Computed values

PBEsol predicts that NaCsCl₂ (P4/nmm, #129) (remark: without LO-TO splitting) has a highest optical phonon frequency at Γ of 235 cm-1.
PET-OMat-S (machine-learned potential) gives InRh₂Y₂ (Immm, #71) (remark: without LO-TO splitting) a highest optical phonon frequency at Γ of 187 cm-1.
r2SCAN predicts that Pb₄S₃Se (P4/mmm, #123) (remark: without LO-TO splitting) has a highest optical phonon frequency at Γ of 209 cm-1.
SevenNet-0 (machine-learned potential) gives RhNa₂O₂F (P3̄m1, #164) (remark: without LO-TO splitting) a highest optical phonon frequency at Γ of 424 cm-1.
PBEsol predicts that SnIrCa (P4/nmm, #129) (3 GPa) (remark: without LO-TO splitting) has a highest optical phonon frequency at Γ of 220 cm-1.
PET-MAD-S 1.6 (machine-learned potential) predicts that Al₆TaV (P4/mmm, #123) (remark: without LO-TO splitting) has a highest optical phonon frequency at Γ of 384 cm-1.
HSE06 predicts that ScPOTeSe2 (P1) (remark: without LO-TO splitting) has a highest optical phonon frequency at Γ of 960 cm-1.
PBEsol gives strontium tungsten oxide (P2/c, #13) (remark: without LO-TO splitting) a highest optical phonon frequency at Γ of 889 cm-1. In the lab, SrWO4 (I41/a) shows a highest zone-centre phonon of 921 cm⁻¹ (room-temperature Raman scattering).
Stillinger-Weber (force field) gives Cd₄HgSeTe₄ (R3m, #160) (-0.75% equibiaxial strain in (0001)) (remark: without LO-TO splitting) a highest optical phonon frequency at Γ of 237 cm-1.
PET-OMAD-S+D3(BJ) (machine-learned potential) gives carbon dioxide (Pa3̄, #205) (2 GPa) (remark: without LO-TO splitting) a highest optical phonon frequency at Γ of 2383 cm-1. Experiment gives CO2 (alpha-CO2 (cubic), Pa-3) a highest zone-centre phonon of 2344 cm⁻¹ (film, 65 K, infrared transmission spectroscopy).
r2SCAN gives Cu₃K₃P₂ (R3̄m, #166) (1 GPa) (remark: without LO-TO splitting) a highest optical phonon frequency at Γ of 379 cm-1.
LDA predicts that stannite copper cadmium tin selenide (-3.6% equibiaxial strain in (100)) (remark: without LO-TO splitting) has a highest optical phonon frequency at Γ of 235 cm-1.
rVV10 predicts that AgTa₂Cl₁₂ (P1̄, #2) (remark: without LO-TO splitting) has a highest optical phonon frequency at Γ of 388 cm-1.
MACE-MPA-0+D3(BJ) (machine-learned potential) gives BiLaO₄ (C2/c, #15) (remark: without LO-TO splitting) a highest optical phonon frequency at Γ of 579 cm-1.
PBEsol gives CuAu₂SbSe₄ (I4̄2m, #121) (1.5 GPa) (remark: without LO-TO splitting) a highest optical phonon frequency at Γ of 210 cm-1.
PBEsol gives PdTl₂Cl₃Br (Amm2, #38) (+0.8% [001] uniaxial strain) (remark: without LO-TO splitting) a highest optical phonon frequency at Γ of 328 cm-1.
r2SCAN predicts that aluminium monotelluride (Fm3̄m, #225) (+1.5% [001] uniaxial strain) (remark: without LO-TO splitting) has a highest optical phonon frequency at Γ of 134 cm-1.
PET-OMat-S (machine-learned potential) gives VZr₂HfN₄ (P3m1, #156) (remark: without LO-TO splitting) a highest optical phonon frequency at Γ of 656 cm-1.
PBEsol predicts that Cd4SSeTe2 (Pmm2) (remark: without LO-TO splitting) has a highest optical phonon frequency at Γ of 195 cm-1.
PBEsol gives Ag2CO3 (P21/m) (+0.75% shear strain between [001] and [010]) (remark: without LO-TO splitting) a highest optical phonon frequency at Γ of 1496 cm-1.
r2SCAN predicts that AlMn₂Mo (Fm3̄m, #225) ((001) biaxial strain, ε∥ = -4.5%, ε⊥ = 0) (remark: doubtful; without LO-TO splitting) has a highest optical phonon frequency at Γ of 362 cm-1.
PBEsol predicts that BaPdAgGa (R3m) (remark: without LO-TO splitting) has a highest optical phonon frequency at Γ of 184 cm-1.
rVV10 gives Al₂Ga₂Te₃S₃ (Cm, #8) (remark: without LO-TO splitting) a highest optical phonon frequency at Γ of 347 cm-1.
MACE-MPA-0 (machine-learned potential) gives Zn₄Au₄Y₂CaSr (C2/m, #12) (-2.4% equibiaxial strain in (001)) (remark: without LO-TO splitting) a highest optical phonon frequency at Γ of 168 cm-1.